{"compound": "SmSeF", "space_group": "R3̄m", "method": "SevenNet-0 (machine-learned potential)", "min. optical phonon freq. at Γ (imag. as negative) [cm^-1]": 43.95}
{"compound": "MoWNbSe₆", "space_group": "P3m1", "method": "OFR2", "remark": "doubtful: it includes the strain energy of another functional's geometry", "E_form [eV/atom]": -0.75}
{"compound": "CsCl-type ZnYb", "method": "r²SCAN", "remark": "doubtful", "cell volume per atom [Å³ per atom]": 22.3, "measured": "volume = 23.90 Å³/atom (diffraction)"}
{"compound": "CdPb₄Se₃Te₂", "space_group": "R3̄m", "method": "r²SCAN", "cell volume per atom [Å³ per atom]": 30.1}